Computed values

formula, space group, case, lab value, theory, remark, result
Nb₄Ta₅Zr, P4/mmm, -, -, DFT (r2SCAN), -, average volume per atom 18.6 Å^3/atom
indium bismuthide, P4₂/mnm, -, InBi (P4/nmm): volume 29.88 Å³/atom (diffraction), PET-OMat-S (machine-learned potential), -, average volume per atom 42.7 Å^3/atom
ZnRu₆Ti₅, Immm, "Zn_{Ru}⁰ center (next to 6 Ru, 6 Ti and 2 Zn), 24-atom cell, from the pure elements", -, hybrid DFT (HSE06), doubtful: it includes the strain energy of another functional's geometry, defect formation energy 1.13 eV
TiHf₂Zr₃Ge₂P, Amm2, -, -, mBEEF, -, density of states within about 0.4 eV of the Fermi energy 0.411 states/eV per atom; energy relative to the composition-weighted average of Zr₃Ti₃Ge₂P and Zr₃Hf₃Ge₂P in their P6̄2m forms 5.529 meV/atom
In₂B₄SbAs₅, Cm, -, -, PET-OMAD-S (machine-learned potential), -, formation energy 0.20 eV atom⁻¹
TaMg₂N₃, C2/m, "(010) facet, 13.9 Å film", -, HISS+SOC, -, calculated lowest direct bandgap 1.642 eV
Sn₂Au₂Ba, P4/nmm, "(100) facet, 9.5 Å film", -, PET-OMat-S (machine-learned potential), -, surface energy γ 0.53 J m⁻²
AlCuCr, P4/nmm, -, -, DFT (r2SCAN), -, average volume per atom 12.3 Å^3/atom
AuIr₂Y₃Mg₃, P6̄2m, "(101̄0) facet, 6.4 Å film", -, hybrid DFT (HSE06), doubtful: it includes the strain energy of another functional's geometry, surface energy γ 1.26 J m⁻²
Ni₅Pd₃Ge₄, Pm, "Zn_{Pd} center (site 1 of 3), 1 in 6", -, DFT (PBEsol), -, density of states within about 0.4 eV of the Fermi energy 0.472 states/eV per atom
Ga₂Rh₂Ge, P3̄m1, -, -, MACE-MPA-0 (machine-learned potential), -, G_Hill 47.61 GPa; Young's modulus (Voigt–Reuss–Hill average) 128.5 GPa; elastic stiffness constant C11 198.3 GPa; elastic stiffness constant C12 109.0 GPa; elastic stiffness constant C13 110.9 GPa; elastic stiffness constant C33 220.0 GPa
In₄Ba₆O₁₀TeSe, I4/mmm, -, -, hybrid DFT (HSE06), -, formation energy -2.16 eV atom⁻¹
Cu₉Pd₂Rh, P4/mmm, -, -, DFT (PBEsol), -, density of states within about 0.4 eV of the Fermi energy 0.603 states/eV per atom
ordered Ga₀.₈Al₀.₂Sb, I4̄m2, "(100) facet, 4.3 Å film", -, hybrid DFT (HSE06), -, average nearest-neighbor distance 2.610 Å; slab thickness d between the centres of the outermost atoms 3.186 Å; shortest nearest-neighbor distance 2.607 Å
Zn₄ScCa, F4̄3m, "Al_{Zn} center, 1 in 16", -, hybrid DFT (HSE06), -, density of states within about 0.4 eV of the Fermi energy 0.413 states/eV per atom
Zn₆TiMg, P4/mmm, "Zn_{Mg}⁰ center, 32-atom cell, from the pure elements", -, PET-MAD-S 1.6 (machine-learned potential), -, defect formation energy 0.31 eV